## Ca3ZnO4 in Cmmm, -2.4% uniaxial strain along [001], other dimensions held
DFT (LDA) results
theoretical energy gap: 3.3 eV

## KAg2Cl3 in Immm, no. 71
SCAN0 results
theoretical energy gap: 3.7 eV

## CdZn5S5Se in P3m1, no. 156
MVS results
theoretical energy gap: 2.4 eV

## ordered AlAs0.25Sb0.75 in I-42m, no. 121
CAM-B3LYP+SOC results
theoretical energy gap: 4.0 eV

## InSn2 in Pnnm, no. 58, at the lattice parameters of AuSn2
rev-vdW-DF2 results
theoretical energy gap: 0.0 eV

## Lu2YAlO6 in R-3
DD-r2SCANH results
theoretical energy gap: 6.6 eV

## CaAuAgSiGe in C2221, no. 20
vdW-DF2 results
theoretical energy gap: 0.0 eV

## ZnGeS3 in R-3, no. 148
revTPSS results
theoretical energy gap: 1.1 eV

## ordered Mg0.5Hg0.5Te in I-42d, no. 122
hybrid DFT (HSE06) results
theoretical energy gap: 1.6 eV

## SrCu2SiS4 in I-42m, no. 121, +2.4% biaxial strain parallel to (001)
HISS results
theoretical energy gap: 2.8 eV
measured: unstrained SrCu2SiS4 (trigonal): band gap 3.04 eV

## Pt4S3Se3Te2 in P3m1, no. 156
DFT (LDA) results
theoretical energy gap: 0.0 eV

## K2CsNbO4 in I-4, no. 82
hybrid DFT (HSE06) results
theoretical energy gap: 4.9 eV

## Sc2TaNbGe2 in P-4m2, no. 115
HISS+SOC results
theoretical energy gap: 0.0 eV

## MgIn2Se4 in I-4
HLE17 results
theoretical energy gap: 2.0 eV

## In4Al3NP6 in R3m, no. 160, at the lattice parameters of Ga4Al3NP6
HISS results
theoretical energy gap: 0.9 eV

## PoO2 in Fm-3m, no. 225, +3% biaxial strain parallel to (001)
hybrid DFT (HSE06) results
theoretical energy gap: 2.2 eV

## rutile SnO2 in P42/mnm, +2.4% biaxial strain in the (110) plane
Hartree-Fock results
theoretical energy gap: 11.4 eV
measured: unstrained SnO2 (P42/mnm): band gap 3.5 eV (approximate)

## MgZrGa2 in P4/mmm, no. 123
hybrid DFT (HSE06) results
theoretical energy gap: 0.0 eV

## rhombohedral Bi2Se3 in R-3m
rVV10 results
remark: doubtful: the gap is so narrow that the bands may be crossed or inverted
theoretical energy gap: 0.1 eV
measured: band gap 0.3 eV (rhombohedral, single crystal)

## BaS2 in Immm, no. 71, +3.6% biaxial strain parallel to (010), zero out-of-plane strain
DD-PBE0 results
theoretical energy gap: 2.6 eV
measured: BaS2 (C2/c): band gap 2.72 eV (nanostructure, diffuse reflectance)

## Ga2B2N3As in Cm
hybrid DFT (HSE06) results
theoretical energy gap: 0.9 eV

## Sr4PbTe3Se2 in Cm, no. 8
hybrid DFT (HSE06) results
theoretical energy gap: 2.4 eV

## Tl2ZnGeS4 in I-42m, no. 121
GW (G0W0 from HSE06) results
theoretical energy gap: 1.8 eV

## cubic MgO2, -1% biaxial strain parallel to (001)
MS-PBEl results
theoretical energy gap: 4.5 eV
measured: MgO2 (Pa-3): optical gap 4.41 eV (nanostructure, UV-Vis absorption)